{"formula": "wurtzite GaP", "sg": "P6_3mc, #186", "case": "+3% biaxial strain in the (0001) plane", "xc": "GGA-PBE", "lattice constant a [Å]": 3.996, "lattice constant c [Å]": 6.333, "density [g/cm³]": 3.817, "mean distance to the nearest neighbour [Å]": 2.399, "shortest distance from Ga to its first shell of neighbours [Å]": 2.399, "longest distance from Ga to its first shell of neighbours [Å]": 2.432, "lab value": "GaP (P63mc): a = 3.842, c = 6.335 Å (nanostructure, synchrotron X-ray diffraction); unstrained GaP (cubic -43m, F-43m): density = 4130 kg/m³, or 4.13 g/cm³"}
{"formula": "PtS8SnZr2", "sg": "C2/m, #12", "case": "+1.2% biaxial strain in the (100) plane", "xc": "GGA-PBE", "lattice constant a [Å]": 12.23, "lattice constant b [Å]": 7.459, "lattice constant c [Å]": 7.433, "density [g/cm³]": 4.425, "mean distance to the nearest neighbour [Å]": 2.490, "shortest distance from Sn to its first shell of neighbours [Å]": 2.580}
{"formula": "Cu4Ni13Tm6", "sg": "Im-3m, #229", "xc": "GGA-PBE", "lattice constant a [Å]": 8.809}
{"formula": "CrFO3S", "sg": "Pnma, #62", "xc": "PBE+U", "lattice constant a [Å]": 5.876, "lattice constant b [Å]": 5.520, "lattice constant c [Å]": 11.38}
{"formula": "O5TiW", "sg": "Amm2, #38", "xc": "r²SCAN", "lattice constant a [Å]": 3.762, "lattice constant b [Å]": 3.803, "lattice constant c [Å]": 12.72, "density [g/cm³]": 5.688, "mean distance to the nearest neighbour [Å]": 1.883, "shortest distance from O to its first shell of neighbours [Å]": 1.807}
{"formula": "AsCuSiZr", "sg": "P4/nmm, #129", "xc": "GGA-PBEsol", "lattice constant a [Å]": 3.639, "lattice constant c [Å]": 9.517, "density [g/cm³]": 6.792, "mean distance to the nearest neighbour [Å]": 2.574, "lab value": "a = 3.674, c = 9.571 Å"}
{"formula": "ordered Hf0.5Zr0.5GeO4", "sg": "I-4, #82", "case": "-2% biaxial strain in the (001) plane", "xc": "GGA-PBE", "lattice constant a [Å]": 4.801, "lattice constant c [Å]": 10.84, "density [g/cm³]": 7.216, "mean distance to the nearest neighbour [Å]": 1.834, "shortest distance from Zr to its first shell of neighbours [Å]": 2.115, "longest distance from Zr to its first shell of neighbours [Å]": 2.306}
{"formula": "AuCs3S", "sg": "P6_3/mmc, #194", "xc": "r²SCAN", "lattice constant a [Å]": 8.321, "lattice constant c [Å]": 8.553, "density [g/cm³]": 4.065, "mean distance to the nearest neighbour [Å]": 3.437}